Calculated properties

1. Mn₃Sn₂ (Pnma), biaxial ε∥ = -2.25%, (001) plane: HSE06 (remark: doubtful) mean atomic volume 20.1 Å3/atom
2. RhPt8 (I4/mmm), -1.5% uniaxial strain along [001]: r2SCAN+SOC mean atomic volume 15.1 Å3/atom
3. PdSe2 (Pa-3), at 2 GPa: SG4 mean atomic volume 18.8 Å3/atom [expt.: PdSe2 (Pbca) at ambient pressure: volume = 21.20 Å³/atom (diffraction)]
4. indium(III) nitride (InN) (F4̄3m), under 15 GPa: rSCAN mean atomic volume 14.2 Å3/atom [expt.: InN (P63mc) at ambient pressure: volume = 15.39 Å³/atom (diffraction)]
5. AuInSnTe₄ (I4̄): r2SCAN mean atomic volume 34.6 Å3/atom
6. Pt6Cu8SnPb (P-1), -0.5% biaxial strain in the (001) plane: PBEsol mean atomic volume 14.0 Å3/atom
7. C₁₂H₁₂N₂Te₂ (P1̄): PET-OMat-S+D3(BJ) (machine-learned potential) mean atomic volume 10.9 Å3/atom [expt.: volume = 11.63 Å³/atom (93 K, diffraction)]
8. In6GaBi (P4/mmm), +3% biaxial strain in the (100) plane: PBEsol mean atomic volume 25.8 Å3/atom
9. Ge2CdBi2 (I4/mmm): PET-OMAD-S (machine-learned potential) mean atomic volume 24.9 Å3/atom
10. KIn₃I₄ (Cmmm): PBEsol mean atomic volume 40.5 Å3/atom
11. ScMn2Ga4 (I4/mmm): MACE-MPA-0 (machine-learned potential) mean atomic volume 15.4 Å3/atom
12. Ti₂P₂O₉ (P2₁/c), uniaxially strained by -1.6% along [010]: PBEsol mean atomic volume 15.2 Å3/atom [expt.: unstrained Ti2P2O9 (P-1): volume = 14.88 Å³/atom (diffraction)]
13. In₂Ga₃As₅ (Imm2): PET-OMat-S+D3(BJ) (machine-learned potential) mean atomic volume 25.1 Å3/atom
14. Cs₂TaOBr₅ (I4mm), under 3 GPa: PET-MAD-S 1.6 (machine-learned potential) mean atomic volume 29.2 Å3/atom
15. PoAsBr (P3m1): HSE06+D3(BJ) mean atomic volume 27.4 Å3/atom
16. Ru₂P₂SeS (P1̄), P1̄ ordering, 36% unlike pairs: PBEsol mean atomic volume 15.4 Å3/atom
17. InGa₃Tl₄Se₈ (P3m1), biaxial ε∥ = -0.5%, (0001) plane: MACE-MPA-0+D3(BJ) (machine-learned potential) mean atomic volume 28.0 Å3/atom
18. Ti₂Rh₄Ni₂B (I4/mmm): HSE06 mean atomic volume 12.5 Å3/atom
19. Hf₂TiO₅ (Cmc2₁), under 8 GPa: MACE-MPA-0 (machine-learned potential) mean atomic volume 12.6 Å3/atom
20. Ta₂VO₆ (P4₂/mnm), biaxial ε∥ = +2%, (001) plane: PBEsol (remark: not the ground state) mean atomic volume 11.6 Å3/atom [expt.: unstrained Ta2VO6 (P42/mnm): volume = 11.05 Å³/atom (diffraction)]
21. Lu₂CuO₄ (I4/mmm): PBEsol mean atomic volume 11.6 Å3/atom
22. cubic zirconium trialuminide: PBEsol mean atomic volume 16.9 Å3/atom [expt.: ZrAl3 (I4/mmm): volume = 17.28 Å³/atom (diffraction)]
23. Nb₄Ga₃ (P6/mmm): PBEsol mean atomic volume 16.1 Å3/atom
24. Nb₇C₂N₅ (Immm): PBEsol mean atomic volume 10.7 Å3/atom